Formula  Symmetry  Case  Theory  Remark  Result  measured
Pt2RhAl intermetallic  P4/mmm  -  optB86b-vdW  -  formation energy per atom -0.6 eV/atom  -
SnGe  P3m1  +1.5% biaxial strain in the (11-20) plane  DFT (r2SCAN)  -  out-of-plane strain ε_⊥ for the (11-20) orientation -0.705 %  -
Fr2RbBiH5F  I4mm  -  hybrid DFT (HSE06)  -  maximum zone-centre vibrational frequency of the computational cell 1421 cm-1  -
ordered WS0.75Se1.25  P3m1  ε_biax = -1.2% in the (0001) plane  PET-OMAD-S+D3(BJ) (machine-learned potential)  -  lowest optical phonon frequency at Γ (imaginary shown as negative) 21.76 cm-1  -
zinc tin telluride Zn2SnTe4  I-4  -  DFT (r2SCAN)  -  direction-averaged hole mass m_h (harmonic mean) 0.223 m₀  -
PdSn4 intermetallic  Ccce  -  r2SCAN+D3(BJ)+SOC  -  V/N 24 Å³/atom  volume = 23.55 Å³/atom (diffraction)
Cs2H2SSe  Pm  on the lattice of Rb2H2SSe  revPBE0  -  calculated energy gap 4.9 eV  -
D03 Fe3Si  -  -0.8% uniaxial deformation along [001]  DFT (PBEsol)  -  calculated energy gap 0.0 eV  unstrained Fe3Si (Fm-3m): band gap = 0 eV (metallic, no gap)
titanium tin oxide TiSnO4  I-4m2  ε_biax = +4.5% in the (001) plane  hybrid DFT (HSE06)  -  calculated minimum direct band gap 4.066 eV  -
SrW2O6  C2/m  -0.5% biaxial strain in the (001) plane  DFT (PBEsol)  -  lowest optical phonon frequency at Γ (imaginary shown as negative) 110.3 cm-1  -
WMoNiAl intermetallic  F-43m  -  SOGGA11  -  lowest optical phonon frequency at Γ (imaginary shown as negative) 146.4 cm-1  -
lithium niobite (LiNbO2)  -  ε_biax = -1% in the (10-10) plane  DFT (PBEsol)  -  lowest optical phonon frequency at Γ (imaginary shown as negative) 73.65 cm-1; mean high-frequency relative permittivity 8.581; directionally averaged long-wavelength refractive index 2.929  -
scandium indium sulfide ScInS3  P2_1/m  +1.5% [010] uniaxial strain, lateral dimensions fixed  r2SCAN+D3(BJ)  -  lowest optical phonon frequency at Γ (imaginary shown as negative) 28.15 cm-1  -
ordered Cd0.2Zn0.8S  R3m  -  Stillinger-Weber (force field)  without LO-TO splitting  highest optical phonon frequency at Γ 463 cm-1  -
zinc blende GaP  -  -  hybrid DFT (HSE06)  -  calculated energy gap 2.3 eV  band gap = 2.2 eV
10H-ZnS  P6_3mc  ε_biax = +0.75% in the (11-20) plane  DFT (r2SCAN)  -  ΔE vs. the undeformed cell 0.965 meV atom⁻¹; average in-plane stress (tensile positive) 1.056 GPa  -
AlInSi2S6  Cm  +1.2% uniaxial deformation along [100]  MACE-MPA-0+D3(BJ) (machine-learned potential)  -  lowest optical phonon frequency at Γ (imaginary shown as negative) 48.64 cm-1  -
MnP-type PtSi  -  +2% uniaxial deformation along [001]  DFT (PBEsol)  -  DOS within ~0.2 eV of E_F 0.250 states/eV per atom; ΔE vs. the undeformed cell 3.805 meV atom⁻¹; applied uniaxial stress (σ > 0 for tension) 3.879 GPa  -
W3Si2Ge4  C2  -  DFT (r2SCAN)  -  maximum zone-centre vibrational frequency of the computational cell 360.8 cm-1; ΔE_mix vs. P6222 WSi2 and P6222 WGe2 28.56 meV atom⁻¹  -
As4Te3  R-3m  -  DFT (r2SCAN)  -  V/N 27 Å³/atom  -
ZrRhPdCu intermetallic  Pmmm  -  hybrid DFT (HSE06)  doubtful: it includes the strain energy of another functional's geometry  formation energy per atom -0.8 eV/atom  -
BaLaCu2Sn2 intermetallic  P-3m1  -  MACE-MPA-0 (machine-learned potential)  -  V/N 27 Å³/atom  -
Ca2HfZr3Ir4  C222  -  r2SCAN+SOC  -  formation energy per atom -0.8 eV/atom  -
B2 RuHf  Pm-3m  -  hybrid DFT (HSE06)  -  DOS within ~0.4 eV of E_F 0.142 states/eV per atom  -
hafnium titanium germanide HfTiGe  I4/mmm  -  SevenNet-l3i5 (machine-learned potential)  -  lowest optical phonon frequency at Γ (imaginary shown as negative) 75.71 cm-1  -
yttrium gallium oxide YGaO3  Pcca  -  r2SCAN+D3(BJ)-ATM  -  direction-averaged hole mass m_h (harmonic mean) 0.923 m₀  -
CaLa3Pd2Zn4  C2  -  SG4  -  formation energy per atom -0.5 eV/atom  -
rubidium gold chloride Rb2AuCl  Cmcm  +2.4% uniaxial deformation along [010]  DFT (PBEsol)  -  V/N 36 Å³/atom  -
Sr3SiO  Imma  -  MACE-MPA-0+D3(BJ) (machine-learned potential)  -  G_VRH 33.23 GPa; VRH Young's modulus 83.31 GPa; ν_VRH 0.254; aggregate compressional wave velocity V_P 4.943 km s⁻¹; polycrystalline transverse sound velocity 2.841 km s⁻¹; elastic-constant Debye temperature T_D 322.3 K  -
SnGe3Si8  P3m1  -  rev-vdW-DF2  doubtful: it includes the strain energy of another functional's geometry  formation energy per atom 0.1 eV/atom  -
yttrium scandium indium nitride Y2Sc2InN5  R3m  -  DFT (r2SCAN)  -  formation energy per atom -1.6 eV/atom  -
ordered AlP0.5Sb0.5  P3m1  ε_biax = +3% in the (0001) plane  PET-OMAD-S (machine-learned potential)  -  ΔE vs. the undeformed cell 16.64 meV atom⁻¹; average in-plane stress (tensile positive) 3.566 GPa  -